LiGaZr2O6 (P4/mmm) | SevenNet-0 (machine-learned potential) (remark: without LO-TO splitting) | highest Γ-point phonon frequency: 747 cm-1
RbF (Fm-3m), uniaxially strained by +2% along [110] | LDA (remark: without LO-TO splitting) | highest Γ-point phonon frequency: 177 cm-1 [experiment: unstrained RbF (Fm-3m): highest zone-centre phonon = 156 cm⁻¹ (far-infrared reflection)]
HfTe2 (P-3m1) | LDA (remark: without LO-TO splitting) | highest Γ-point phonon frequency: 188 cm-1
orthorhombic perovskite BaTiO3 | PBEsol (remark: without LO-TO splitting) | highest Γ-point phonon frequency: 513 cm-1 [experiment: highest zone-centre phonon = 532 cm⁻¹ (Raman scattering)]
Bi2Te3, two-dimensional (2D) nanosheet | PBEsol (remark: without LO-TO splitting) | highest Γ-point phonon frequency: 148 cm-1
AgCuTa2S6 (Cmmm) | PET-MAD-S 1.6 (machine-learned potential) (remark: without LO-TO splitting) | highest Γ-point phonon frequency: 422 cm-1
GaAlAs2 (P3m1) | GFN1-xTB (tight binding) (remark: without LO-TO splitting) | highest Γ-point phonon frequency: 321 cm-1
ScAg2 (I4/mmm), uniaxial [110] strain of +1.5%, laterally clamped | PET-OMat-S (machine-learned potential) (remark: without LO-TO splitting) | highest Γ-point phonon frequency: 199 cm-1
breithauptite (NiSb), uniaxially strained by +2% along [0001] | LDA (remark: without LO-TO splitting) | highest Γ-point phonon frequency: 245 cm-1
WMoSe4 (P-6m2), +3% biaxial strain in the (0001) plane | PBE+D3(BJ) (remark: without LO-TO splitting) | highest Γ-point phonon frequency: 339 cm-1
MgLi2 (Fd-3m), -1% biaxial strain parallel to (001) | PBEsol (remark: without LO-TO splitting) | highest Γ-point phonon frequency: 502 cm-1
PdAu (Pm-3m), fixed PdCu cell | PBEsol (remark: without LO-TO splitting) | highest Γ-point phonon frequency: 269 cm-1
rock-salt ZrN, +4.5% biaxial strain parallel to (110) | PBEsol (remark: without LO-TO splitting) | highest Γ-point phonon frequency: 477 cm-1
MgGeO3 (R32), external pressure of 2 GPa | PBE (remark: without LO-TO splitting) | highest Γ-point phonon frequency: 692 cm-1 [experiment: MgGeO3 (R-3) at ambient pressure: highest zone-centre phonon = 719 cm⁻¹ (powder, 293 K, Raman spectroscopy)]
Zn4HgTe5 (Imm2) | LDA (remark: without LO-TO splitting) | highest Γ-point phonon frequency: 197 cm-1
GeSi5 (Imm2), external pressure of 6 GPa | PET-OMat-S (machine-learned potential) (remark: without LO-TO splitting) | highest Γ-point phonon frequency: 530 cm-1